Calculated properties

formula & symmetry & case & method & remark & result & experiment \\
\hline
Sc2MgTl & Fm-3m & - & DFT-PBE & - & lowest optical phonon frequency at Γ (imaginary shown as negative) 124.1 cm⁻¹ & - \\
monoclinic Al$_{6}$P$_{3}$As$_{2}$Sb & Cm & - & r²SCAN+D3(BJ) & doubtful: it includes the strain energy of another functional's geometry & E$_{f}$ -0.56 eV atom⁻¹ & - \\
cubic TiH$_{2}$ & - & - & DFT-r2SCAN & - & DOS near E$_{F}$ (about ±0.2 eV) 0.555 states/eV per atom; average electron speed at the Fermi level 1.968 10⁵ m/s & - \\
Ge & - & - & PET-MAD-S 1.6 (machine-learned potential) & - & H$_{V}$ (empirical estimate) 5.423 GPa; polycrystalline longitudinal sound velocity 4.533 km/s; transverse elastic wave velocity in the polycrystal 2.617 km/s; Θ$_{D}$ (elastic) 304.2 K & microindentation hardness = 7.8 GPa, longitudinal speed of sound = 5.18 km/s (293 K), transverse speed of sound = 3.1 km/s (293 K), Debye temperature = 374 K (compiled low-temperature limit) \\
SnGe2SiO8 & C2 & -1.5% biaxial strain in the (100) plane & HSE06@PBE & - & calculated minimum direct band gap 4.741 eV & - \\
rhombohedral FeCo$_{6}$ & R$\bar{3}$m & +1.5% biaxial strain in the (0001) plane & DFT-PBEsol & - & relative change in the (0001) interplanar spacing -0.852 % & - \\
monoclinic Ga$_{7}$N$_{2}$P$_{3}$As$_{2}$ & Cm & - & SevenNet-0 (machine-learned potential) & - & V/N 18.9 Å³ per atom & - \\
B2 AuZn & - & - & DFT-PBE & - & DOS near E$_{F}$ (about ±0.2 eV) 0.233 states/eV per atom; average electron speed at the Fermi level 15.60 10⁵ m/s & - \\
monoclinic LiNbO$_{3}$ & C2/m & +0.8% uniaxial strain along [010] & PET-OMat-S (machine-learned potential) & - & V/N 13.1 Å³ per atom & unstrained LiNbO3 (R3c): volume = 10.63 Å³/atom (293 K, diffraction) \\
trigonal La$_{2}$YAl$_{3}$O$_{9}$ & P$\bar{3}$m1 & - & SevenNet-l3i5 (machine-learned potential) & - & lowest optical phonon frequency at Γ (imaginary shown as negative) -162.1 cm⁻¹ & - \\
orthorhombic TaTi$_{3}$Si$_{4}$ & Pmmm & +1% uniaxial strain along [001] & DFT-PBEsol & - & DOS near E$_{F}$ (about ±0.2 eV) 0.559 states/eV per atom; E$_{strain}$ 0.482 meV per atom; axial stress under uniaxial loading (tensile positive) 1.464 GPa & - \\
orthorhombic ZrGeTe$_{4}$ & Cmc2$_{1}$ & +2.25% shear strain between [100] and [001] & HSE06@PBE & - & calculated band gap 0.70 eV & unstrained ZrGeTe4 (Cmc21): band gap = 0.5 eV (photoresponse onset) \\
hexagonal CsVBr$_{3}$ & P6$_{3}$/mmc & spins ferromagnetic & PBE0 & - & net magnetization 0.60 μ_B/atom & - \\
Ti3VSi3Ge & Pm & - & DFT-PBE & - & DOS near E$_{F}$ (about ±0.2 eV) 0.624 states/eV per atom & - \\
rhombohedral TaNb$_{3}$Co$_{8}$ & R3m & - & SevenNet-l3i5 (machine-learned potential) & - & E$_{f}$ -0.20 eV atom⁻¹ & - \\
rhombohedral Hg$_{4}$SeTe$_{3}$ & R3m & - & MACE-MPA-0+D3(BJ) (machine-learned potential) & - & E$_{f}$ -0.11 eV atom⁻¹ & - \\
MgCd3Zn2Te6 & P3m1 & +2% biaxial strain in the (0001) plane & DFT-PBEsol & - & V/N 32.8 Å³ per atom & - \\
monoclinic SnGeSiSe$_{6}$ & P2 & - & DFT-PBEsol & - & m$_{e}$* 0.08 m_0 & - \\
rhombohedral InGa$_{6}$As$_{7}$ & R3m & - & MACE-MPA-0 (machine-learned potential) & - & V/N 24.5 Å³ per atom & - \\
orthorhombic TaNbAsP & Imm2 & - & PET-OMat-S (machine-learned potential) & - & shear modulus (VRH average) 99.00 GPa; isotropic Young's modulus in the Voigt–Reuss–Hill (VRH) scheme 251.3 GPa & - \\
monoclinic RbTaO3 & C2/m & - & HSE06@PBE & - & calculated band gap 5.40 eV & - \\
Ge5SiN8 & R-3m & -2% biaxial strain in the (10-10) plane & DFT-PBEsol & - & lattice parameter c 13.81 Å; crystal density 6.373 g/cm^3; average nearest-neighbour interatomic distance 1.885 Å; min. Ge–1NN distance 1.840 Å; longest Ge bond length in the first coordination shell 1.989 Å; relative change in the (10$\bar{1}$0) interplanar spacing 0.977 % & - \\
orthorhombic AlB$_{5}$N$_{6}$ & Amm2 & at 1.5 GPa & DFT (LDA) & doubtful & reciprocal of the direction-averaged inverse hole effective mass 1.150 m_0 & - \\
monoclinic TaNb$_{3}$P$_{4}$ & C2 & - & DFT (LDA) & doubtful: it includes the strain energy of another functional's geometry & E$_{f}$ -1.11 eV atom⁻¹ & - \\